Formula & Space group & Case & Theory & Remark & Result & lab value \\
\hline
BeTe & F4̄3m, No. 216 & - & r2SCAN & - & shear modulus G 42.6 GPa; elastic modulus 103 GPa & - \\
(001)-oriented Y₂Ge₅ surface & Pmmn, No. 59 & - & RPBE & on the Y side of (001), next to Ge and Y & dissociative adsorption barrier of gas-phase N₂ (RPBE) 1.61 eV; ΔE‡(N₂* dissociation, RPBE) 1.97 eV; DFT-RPBE transition state energy for dissociative chemisorption of N₂ 1.613 eV; RPBE energy of N₂ fragments coadsorbed on neighboring sites 0.28 eV & - \\
Ti₈O₉ & C2/m, No. 12 & NSP calculation & r2SCAN & - & atomic volume 9.8 Å^3/atom & - \\
InKTe₂ & I4/mcm, No. 140 & - & HSE06 & - & atomic volume 35.4 Å^3/atom & volume = 33.53 Å³/atom (diffraction) \\